First-principles data

| compound | symmetry | system | theory | remark | volume [Å3/atom] | experiment |
|---|---|---|---|---|---|---|
| rhombohedral Al2PSb | R3m | at 2 GPa | GGA-PBEsol | - | 23.9 | - |
| Cd2PI | R3m | +0.75% biaxial strain in the (0001) plane | PBE+D3(BJ) | - | 31.4 | - |
| monoclinic Cd5HgTe6 | C2/m | at 4 GPa | GGA-PBE | - | 27.1 | - |
| hexagonal WSi2 | P6222 | - | LDA | - | 13.1 | WSi2 (I4/mmm): volume 13.48 Å³/atom (diffraction) |
| hexagonal Co6Ge3Si3Zr | P-6m2 | - | r²SCAN | - | 12.3 | - |
| Rh2O3(II)-type In2O3 | - | - | GGA-PBEsol | - | 12.4 | In2O3 (R-3c): volume 12.61 Å³/atom (diffraction) |
| CdMnTe2 | R3m | - | GGA-PBE | not the ground state | 34.0 | - |
| rhombohedral C2TaZr | R-3m | +2% uniaxial strain along [0001] | GGA-PBEsol | - | 11.9 | - |
| alpha-Ti | P63/mmc | - | GGA-PBE | - | 17.5 | volume 17.66 Å³/atom (diffraction) |
| orthorhombic GeO6Si2 | C222 | at 2.5 GPa | PET-OMAD-S+D3(BJ) (machine-learned potential) | - | 14.2 | - |
| ZrSi5N8 | Pm | - | SevenNet-0 (machine-learned potential) | - | 11.8 | - |
| monoclinic Bi4LaMg4Na | P2/m | - | PET-OMat-S+D3(BJ) (machine-learned potential) | - | 29.8 | - |
| orthorhombic O9ReW2 | Cmmm | +0.75% uniaxial strain along [100] | PET-OMAD-S (machine-learned potential) | - | 13.6 | - |
| trigonal Al2GaP3 | P3m1 | - | WC | - | 20.7 | - |
| trigonal K6Mn2Na8O9 | P-3 | - | PBE+U | - | 17.6 | - |
| rhombohedral CoRh | R-3m | -1% uniaxial strain along [11-20] | GGA-PBE | - | 12.8 | - |
| tetragonal BiS4SbSn | I-4m2 | at 1 GPa | PET-OMAD-S (machine-learned potential) | - | 24.0 | - |
| monoclinic Cl8HfZr | P2 | +0.5% biaxial strain in the (001) plane | PET-OMAD-S+D3(BJ) (machine-learned potential) | - | 25.7 | - |
| wurtzite BN | - | - | TPSS | - | 6.0 | BN (F-43m): volume 5.91 Å³/atom (diffraction) |
| trigonal GaLiSSe | P3m1 | - | LDA | - | 19.9 | - |
| TaCu | C2/m | - | GGA-PBEsol | - | 15.0 | - |
| Na3YCl6 | Fm-3m | - | r²SCAN | - | 28.9 | Na3YCl6 (P21/c): volume 25.23 Å³/atom (293 K, diffraction) |
| monoclinic LiNiO2 | C2/m | - | GGA-PBEsol | - | 8.3 | - |
| trigonal N4Nb2TaTi | P3m1 | +3% biaxial strain in the (0001) plane | PET-MAD-S 1.6 (machine-learned potential) | - | 10.9 | - |
| orthorhombic As2In4PSb | Amm2 | -0.8% uniaxial strain along [010] | r²SCAN | - | 29.3 | - |
| orthorhombic CoFe3Ni5Pt3 | Pmm2 | -1.5% biaxial strain in the (001) plane | EAM (force field) | - | 11.6 | - |
| hexagonal CrSi2 | - | at 1.5 GPa | PET-OMat-S+D3(BJ) (machine-learned potential) | - | 11.4 | CrSi2 (P6422) at ambient pressure: volume 12.02 Å³/atom (diffraction) |
| monoclinic Ni3PdSn4 | Pm | +3% biaxial strain in the (100) plane | PET-OMAD-S (machine-learned potential) | - | 17.1 | - |
| hexagonal MoNbS4 | P-6m2 | - | PBE+D3(BJ) | - | 17.9 | - |
| rock-salt SY | - | - | PET-OMAD-S (machine-learned potential) | - | 20.3 | volume 20.65 Å³/atom (diffraction) |
| trigonal AsBiCaPb2 | P3m1 | - | GGA-PBEsol | - | 31.5 | - |
| tetragonal BiCuO2 | P4mm | - | GGA-PBE | - | 15.4 | - |